Compound  Space group  Case  Method  Remark  Result  measured
trigonal CrNb₅C₃N₃  No. 156  -  EV93  -  N(E) within ~0.4 eV of E_F 0.462 states/eV per atom  -
anatase (titanium dioxide)  -  -  DD-RSH-CAM  -  theoretical direct gap E_g,dir 4.950 eV  smallest direct gap = 3.5 eV (anatase)
monoclinic Ni₆PtMn₂  No. 12  -  MS1  -  N(E) within ~0.2 eV of E_F 0.611 states/eV per atom; spin polarisation in the vicinity of the Fermi level -48.21 %; largest single-site spin moment (m_max) 3.689 μB  -
monoclinic La₂Si₂O₇ (lanthanum disilicate)  No. 4  -  DFT (PBEsol)  -  Debye temperature from elastic constants 521.3 K  -
triclinic ScSeCl₇  No. 1  -  SG4  doubtful  CBM effective mass 3.73 m_e  -
wurtzite zinc selenide  No. 186  +1.5% uniaxial strain along [11-20]  hybrid DFT (HSE06)  -  CBM effective mass 0.13 m_e  unstrained ZnSe (zincblende, F-43m): electron mass = 0.145 m_e (300 K)
rhombohedral Sn₂C₁₁Si  No. 160  -  DFT (LDA)  -  theoretical energy gap 0.00 eV  -
C4H2N2O4  P21/c  at 1.5 GPa  r²SCAN+D3(BJ)  -  wavenumber of the lowest-lying optical phonon at the Brillouin zone centre (negative if imaginary) 95.14 1/cm  -
36H-silicon carbide  No. 156  -2.25% biaxial strain in the (0001) plane  DFT (r2SCAN)  -  strain-induced change in total energy 21.46 meV/atom; ⟨σ_∥⟩ (tension positive) -15.41 GPa  -
tetragonal Al₂Ba₃O₆  No. 139  -  DFT (PBEsol)  -  orientationally averaged effective hole mass (harmonic average) 1.116 m_e; median optical transition energy 9.086 eV  -
tetragonal Rb₂O₈IBr  No. 119  -  hybrid DFT (HSE06)  -  volume 20.0 A^3/atom  -
orthorhombic Ni₃MnSc₂  No. 65  -  DFT (r2SCAN)  -  magnetic moment 0.74 μB per atom  -
CdIrNiGa  F-43m  -  vdW-DF-C09  -  N(E) within ~0.2 eV of E_F 0.509 states/eV per atom; average electron speed at the Fermi level 4.976 10⁵ m/s; C11 173.0 GPa; C12 185.7 GPa; C44 57.35 GPa  -
Ga3AsTe3  R3m  at 6 GPa  optB88-vdW  -  N(E) within ~0.2 eV of E_F 0.427 states/eV per atom  -
orthorhombic Ir₄V₂Ti₂ScY  No. 21  -3% biaxial strain in the (001) plane  HISS  -  N(E) within ~0.2 eV of E_F 0.394 states/eV per atom; strain-induced change in total energy 29.74 meV/atom; ⟨σ_∥⟩ (tension positive) -8.904 GPa  -
tetragonal Pb₆SiGeO₂  No. 123  -  BEEF-vdW  -  enthalpy of formation -0.14 eV atom⁻¹  -
rhombohedral AlPrH₆  No. 166  -  PBEsol+SOC  -  largest single-site spin moment (m_max) 1.824 μB; maximum magnitude of the site-projected orbital moment 1.463 μB  -
cubic Au₃Mo₄O₁₂  No. 204  -1% biaxial strain in the (001) plane  DFT (r2SCAN)  -  theoretical energy gap 0.00 eV  -
triclinic AlCu₂BS₄  No. 1  -  hybrid DFT (HSE06)  -  median optical transition energy 7.261 eV; ΔE relative to the I4̄ configuration 72.46 meV/atom  -
rhombohedral Cr₂SrKRbO₈  No. 160  -  hybrid DFT (HSE06)  -  theoretical energy gap 4.49 eV  -
tetragonal Ga₅CoU  No. 123  +3% uniaxial strain along [001]  PBEsol+SOC  -  N(E) within ~0.2 eV of E_F 0.902 states/eV per atom; strain-induced change in total energy 8.006 meV/atom; σ (uniaxial, tension positive) 4.949 GPa  -
orthorhombic Fe₃Cr₅  No. 65  -  DFT (r2SCAN)  doubtful  enthalpy of formation 0.20 eV atom⁻¹  -
trigonal GaMnMoC  No. 164  -  hybrid DFT (HSE06)  doubtful  incompressibility 136 GPa  -
tetragonal Al₅TaTi₄  No. 123  +1.6% biaxial strain in the (001) plane  r²SCAN+rVV10  -  N(E) within ~0.2 eV of E_F 0.747 states/eV per atom  -
TiFe2Al  P4/mmm  -  EAM (force field)  -  volume 13.9 A^3/atom  -
keatite (SiO2)  P43212  -  optB88-vdW  -  theoretical direct gap E_g,dir 5.686 eV  SiO2 (P42/mnm): optical gap = 8.75 eV (single crystal, 290 K, optical absorption threshold)
orthorhombic Mn₃V₆TiZr₂  No. 71  -0.5% uniaxial strain along [001]  DFT (r2SCAN)  -  maximum first-shell bond length around vanadium 3.184 Å; ⟨ε_⊥⟩ 0.164 %  -
cubic AlCdPdHf  No. 216  -  hybrid DFT (HSE06)  -  enthalpy of formation -0.42 eV atom⁻¹  -
BaCa3Se4  Cmmm  on the lattice of BaCa3S4  DFT (r2SCAN)  -  Debye temperature from elastic constants 322.8 K  -
Fe14AlPb  Cmmm  on the lattice of Fe14AlGe  DFT (r2SCAN)  -  magnetic moment 2.23 μB per atom  -
Nb6Au7  R-3m  on the lattice of Nb6Ni7  DFT (PBEsol)  -  theoretical energy gap 0.00 eV  -
Cr2NiZn  P4/mmm  -  DFT (PBEsol)  -  VRH-averaged elastic modulus E 142.8 GPa; maximum zone-centre phonon frequency ω_max of the modelled cell 297.3 1/cm; Poisson's ratio from the Hill-averaged bulk and shear moduli 0.357  -